Simulation summary

copper gallium sulfide (R-3m)
functional: DD-PBE0
theoretical minimum vertical band gap: 2.384 eV
experiment: CuGaS2 (chalcopyrite, I-42d): band gap = 2.43 eV

Bi2GeO5 (Cmc21), +1% biaxial strain in the (001) plane
functional: DFT-LDA
theoretical minimum vertical band gap: 2.530 eV
experiment: Bi2GeO5 (orthorhombic, Cmc21): optical gap = 3.35 eV (powder, nanostructure, from absorption edge near 370 nm, nanosheet microflowers, UV-vis diffuse reflectance)

CaHgBr2 (R-3m)
functional: GW (G0W0@HSE06)
theoretical minimum vertical band gap: 6.317 eV

Be3Zn2SeTe4 (R3m), uniaxial strain ∥ [11-20]: -1.5%
functional: r²SCANh
theoretical minimum vertical band gap: 2.200 eV

Ba3Cd3SbAs2H3 (R3)
functional: HSE06 hybrid DFT
theoretical minimum vertical band gap: 1.721 eV

Sr2Sb2O2S3 (C2/m), -2.4% biaxial strain parallel to (001)
functional: evGW0@r²SCAN
theoretical minimum vertical band gap: 2.239 eV
experiment: unstrained Sr2Sb2O2S3 (P21/c): band gap = 2.44 eV (powder, diffuse reflectance)

AlIn3N2PAs (P1), -2% uniaxial strain along [001]
functional: GGA-PBEsol
remark: doubtful: the gap is so narrow that the bands may be crossed or inverted
theoretical minimum vertical band gap: 0.240 eV

BiIn2SbTe6 (Pm), (001) biaxial strain, ε_∥ = +3%, ε_⊥ = 0
functional: r2SCAN meta-GGA
theoretical minimum vertical band gap: 0.620 eV

WMo3Se8 (P-6m2), +0.75% uniaxial strain along [11-20]
functional: GFN1-xTB (tight binding)
remark: doubtful: it relaxed to a cell whose proportions differ from the given one's by over 8%
theoretical minimum vertical band gap: 1.123 eV

GaSnSe3 (P-31m), +0.75% biaxial strain parallel to (0001)
functional: r²SCAN+D3(BJ)
theoretical minimum vertical band gap: 0.713 eV

Cs2Al2P2S (C2/m), +1% biaxial strain in the (001) plane
functional: r2SCAN meta-GGA
theoretical minimum vertical band gap: 2.455 eV

wurtzite gallium phosphide (P63mc), (11-20) biaxial strain, ε_∥ = -2.25%, ε_⊥ = 0
functional: HSE06 hybrid DFT
theoretical minimum vertical band gap: 2.132 eV
experiment: GaP (P63mc): band gap = 2.19 eV (nanostructure, film, 10 K, photoluminescence excitation)